DFT results

Formula; Space group; Case; experiment; Method; Remark; Result
YNiHfN3; C2/m; -; -; DFT (r2SCAN); -; formation enthalpy -1.37 eV atom⁻¹
TiTcO4; I41md; start: r²SCAN; -; spin-polarised G₀W₀@r2SCAN; -; energy of the lowest unoccupied d state above the CBM (G0W0 from r2SCAN) 0.00 eV
Mg15Mo4O21; C2/m; -; -; r2SCAN+U; -; K0 160 GPa
Ge2MoO7; P21/c; -; -; r2SCAN+rVV10; -; formation enthalpy -1.87 eV atom⁻¹
Li2Se2O7; P-1; (010) face; -; DFT (r2SCAN); -; surface energy γ 0.20 J/m^2
FeNbTe2; P3m1; -; -; r2SCAN+rVV10; -; net spin moment 0.00 Bohr magnetons per atom
La2PNSe4; P21; -; -; r2SCAN+rVV10; -; formation enthalpy -1.57 eV atom⁻¹
BeSb2; I41/amd; -; -; r2SCAN+rVV10; -; "calculated density 5.42 g/cc; cohesion energy 3.15 eV atom⁻¹; total density of states (TDOS) at EF 0.028 per eV per atom"
Na2TcPb; Pbcm; -; -; DFT (r2SCAN); -; net spin moment 0.00 Bohr magnetons per atom
dilanthanum trisulfide; P-4m2; nonmagnetic calculation; "La2S3 (cubic, I-43d): density = 4.9 g/cm³ (298 K); La2S3 (phase not stated): cohesive energy = 683.6 kcal/mol"; r2SCAN+rVV10; -; "calculated density 4.77 g/cc; cohesion energy 6.01 eV atom⁻¹"
Ta3Be12C10; Pmm2; -; -; DFT (r2SCAN); -; net spin moment 0.00 Bohr magnetons per atom
chalcopyrite zinc tin nitride; I-42d; (112) face; -; DFT-PBEsol; -; surface energy γ 1.86 J/m^2
NiFe2Se3; R-3c; -; -; PBEsol+DMFT at 600 K with a fixed double counting; -; proportion of states on the magnetic ions at the poorer edge of the DMFT band gap, defined as 0 if the gap is absent or set by a broad band 0.00 %
FrWCl7; P-1; -; -; DFT (r2SCAN); -; "calculated density 3.82 g/cc; E_hull (compound itself excluded from the hull) 20 meV atom⁻¹"
CoNiPd2; Fm-3m; -; -; PBEsol+DMFT at 600 K with a fixed double counting, paramagnetic; -; "calculated paramagnetic-phase band gap from dynamical mean-field theory 0.0 eV; maximum DMFT instantaneous local moment √⟨m_z²⟩ 2.03 μ_B; maximum persistent local magnetic moment along one axis in the paramagnetic state (DMFT) 1.93 μ_B"
K3TlTi2Nb2Te8; P-3m1; (0001) face; -; DFT (r2SCAN); -; work function φ 3.01 eV
CaZn2O3; Imm2; -; -; DFT (r2SCAN); -; formation enthalpy -2.14 eV atom⁻¹
Nb6Si5; Ibam; nonmagnetic calculation; -; DFT (r2SCAN); -; "calculated density 6.71 g/cc; cohesion energy 6.26 eV atom⁻¹; total density of states (TDOS) at EF 0.506 per eV per atom"
RbPO3; Cmcm; -; -; DFT (r2SCAN); -; "calculated density 2.91 g/cc; E_hull (compound itself excluded from the hull) 67 meV atom⁻¹; cohesion energy 4.91 eV atom⁻¹"
Ca3LaGaSb4; Pca21; -; -; DFT (r2SCAN); -; "calculated density 4.80 g/cc; E_hull (compound itself excluded from the hull) 9 meV atom⁻¹; cohesion energy 3.68 eV atom⁻¹"
SrSi2; P63mc; -; SrSi2 (P4132): volume = 23.26 Å³/atom (diffraction); r2SCAN+rVV10; -; volume per atom 25.8 Å3/atom
Fe3Ga5O12; R3; -; -; DFT (r2SCAN); -; "calculated density 5.99 g/cc; E_hull (compound itself excluded from the hull) 35 meV atom⁻¹; cohesion energy 5.02 eV atom⁻¹"
MgTi4Fe2; I4/mmm; (101) face; -; DFT (r2SCAN); -; work function φ 3.57 eV
Cu2ZnFeAl3Te8; Cmm2; -; -; r2SCAN+rVV10; -; "largest local moment 3.41 μ_B; saturation magnetization 0.00 T; energy of the lowest non-ferromagnetic order relative to the ferromagnetic state -364 meV per magnetic atom"
Hf5MnSb2; I4/mcm; -; -; DFT (r2SCAN); -; "calculated density 11.95 g/cc; E_hull (compound itself excluded from the hull) 5 meV atom⁻¹; cohesion energy 5.47 eV atom⁻¹; total density of states (TDOS) at EF 0.75 per eV per atom"
Mn3Co6Ge2P; P-3m1; -; -; DFT (r2SCAN); -; "largest local moment 3.24 μ_B; saturation magnetization 1.38 T; absolute DOS spin polarization at EF 100 %; energy of the lowest non-ferromagnetic order relative to the ferromagnetic state 121 meV per magnetic atom"
copper cobaltite; I41/amd; -; -; hybrid DFT (HSE06); -; formation enthalpy -1.15 eV atom⁻¹
Zr2FeN; P21/m; -; -; DFT (r2SCAN); the magnetic order is undecided; net spin moment 0.47 Bohr magnetons per atom
Fe6CoPt; P4/mmm; -; -; DFT (r2SCAN); -; K0 199 GPa
perovskite YTiO3; Pnma; -; volume = 11.47 Å³/atom (127 K, diffraction); r2SCAN+U; -; volume per atom 11.6 Å3/atom
Ca3SnO4; R-3m; -; -; DFT (r2SCAN); -; net spin moment 0.00 Bohr magnetons per atom
NaCrTe2; P63/mmc; -; NaCrTe2 (P-3m1): saturation moment per atom = 0.65 μB (single crystal, in a saturating field, 2 K, SQUID magnetometry); DFT (r2SCAN); -; net spin moment 0.00 Bohr magnetons per atom